Computed values

We ran r2SCAN+D3 on bixbyite lutetium(III) oxide and found that its incompressibility is 166 GPa. Experimentally, it has a bulk modulus of 161 GPa (powder, sonic resonance).
When orthorhombic antimony(III) selenide is calculated with r²SCAN, the longitudinal sound speed is 2.45 km s⁻¹, the S-wave velocity V_S is 1.39 km s⁻¹ and the Debye temperature θ_D is 139 K. In the lab, it shows a Debye temperature of 240 K (orthorhombic).
We ran HSE on LiGdF4 (space group I41/a) (on the r2SCAN+D3 structure) (remark: on the structure from r²SCAN+D3, of the electrons alone, at long wavelengths) and found that its optical index n is 1.50 and its birefringence Δn is 0.0346.
We ran LAK on 1T-titanium(IV) telluride and found that its formation energy per atom is -0.69 eV per atom. As measured, TiTe2 (P-3m1) has a formation enthalpy of -50.9 kcal/mol.
When CsYHgSe3 (space group Cmcm) is calculated with r²SCAN, the V/N is 31.9 A^3/atom. In the lab, CsYHgSe3 (Cmcm) shows a volume of 30.65 Å³/atom (153 K, diffraction).
When Ti₂AlC MAX phase is calculated with revPBE (remark: without LO-TO splitting), the highest phonon wavenumber at q = 0 (without LO–TO splitting) is 632 1/cm.
When pyrite iron disulphide (space group Pa3̄) is calculated with HSEsol, the isotropic shear modulus is 155 GPa, the polycrystalline elastic modulus E is 348 GPa, the Poisson's ratio (polycrystalline average) is 0.127, the C11 is 422 GPa, the C12 is 22.4 GPa and the C13 is 22.4 GPa. As measured, it has a shear modulus of 125.7 GPa (pyrite, single crystal, 298 K), a Young's modulus of 286.8 GPa (pyrite, 298 K, average value), a Poisson's ratio of 0.15 (pyrite), a C11 of 362 GPa (pyrite, single crystal) and a C12 of 32 GPa (single crystal, x-ray thermal diffuse scattering).
We ran optB86b-vdW on tetragonal magnesium difluoride and found that its incompressibility is 97 GPa. Experiment gives MgF2 (P42/mnm) a bulk modulus of 100.99 GPa (rutile, single crystal, 298 K, adiabatic, Hill average from single-crystal constants, ultrasonic pulse).
We ran RPBE on barium yttrium tantalate (space group Fm3̄m) and found that its length of lattice vector a is 8.584 Å. Experiment gives it a = 8.435 Å (diffraction).
When ScSI (space group Pmmn) is calculated with r²SCAN, the V/N is 31.1 A^3/atom.
When tetragonal iron monotelluride is calculated with optB86b-vdW, the μ_spin(Fe) is 2.24 μ_B. In the lab, FeTe (P4/nmm) shows an ordered moment of 2 μB (for Fe).
When A15 Cr₃Ga is calculated with r²SCAN, the formation energy per atom is -0.01 eV per atom. Measurements on Cr3Ga (Pm-3n) find a formation enthalpy of -47.1 kJ/mol, or -0.122 eV per atom (give or take 0.019, by high-temperature direct synthesis calorimetry).
We ran mBJ on copper diphosphide (space group P2₁/c) (at the r²SCAN equilibrium geometry) and found that its computed energy band gap is 1.08 eV. When CuP2 (P21/c) is measured, the band gap is 1.55 eV (optical absorption edge at room temperature).
We ran vdW-DF2 on RbTi2(PO4)3 (space group R-3c) and found that its length of lattice vector a is 8.482 Å and its lattice constant c is 24.060 Å. In the lab, RbTi2(PO4)3 (R-3c) shows a = 8.29, c = 23.53 Å (295 K, diffraction).
When Ti₂GaN MAX phase is calculated with optB86b-vdW, the length of lattice vector a is 2.996 Å and the lattice constant c is 13.238 Å. Experiment gives it a = 3 Å (hexagonal).
We ran r2SCAN0 on CsCl-type HoRh (remark: 4f moments left out) and found that its μ_spin(Rh) is 0.44 μ_B.
We ran optB88-vdW on K₂Ce(PO₄)₂ (space group I4₁/amd) and found that its length of lattice vector a is 6.891 Å and its lattice constant c is 17.756 Å. When it is measured, a = 7.032, c = 16.68 Å (diffraction).
We ran BLYP on hemimorphite (Zn₄Si₂O₇(OH)₂·H₂O) and found that its isotropic shear modulus is 25.4 GPa, its polycrystalline elastic modulus E is 68.5 GPa, its Poisson's ratio (polycrystalline average) is 0.348, its C11 is 104 GPa, its C12 is 73.2 GPa and its C13 is 45.9 GPa. When Zn4Si2O7(OH)2·H2O (Imm2) is measured, the shear modulus is 27 GPa (orthorhombic hemimorphite, Brillouin spectroscopy) and the Poisson's ratio is 0.345 (single crystal, Brillouin scattering).
We ran vdW-DF2 on Rb5Li6B11O22 (space group C2) and found that its length of lattice vector a is 11.833 Å, its unit-cell edge length b is 7.177 Å, its lattice constant c is 14.028 Å and its unit-cell angle β is 107.22 °.
We ran LC-ωPBE on La3CuGeSe7 (space group P63) (on the r2SCAN+rVV10 structure) and found that its computed energy band gap is 6.68 eV. Measurements on it find a band gap of 2.0 eV (hexagonal, approximate value).
When CsCdInTe₃ (space group C2/c) is calculated with r²SCAN, the formation energy per atom is -0.82 eV per atom.
When YFe₃ (space group R3̄m) is calculated with MS2, the formation energy per atom is 0.06 eV per atom.
When GaBr3 (space group P21/c) is calculated with revPBE (remark: it relaxed far from the starting structure), the V/N is 68.8 A^3/atom. Experiment gives it a volume of 32.76 Å³/atom (diffraction).
We ran r2SCAN+D4 on β-dimolybdenum nitride and found that its isotropic shear modulus is 96.9 GPa, its polycrystalline elastic modulus E is 265 GPa, its Poisson's ratio (polycrystalline average) is 0.364, its C11 is 578 GPa, its C12 is 163 GPa and its C13 is 255 GPa. In experiments on Mo2N (fcc, Fm-3m), the Young's modulus is 401 GPa (film, nanoindentation).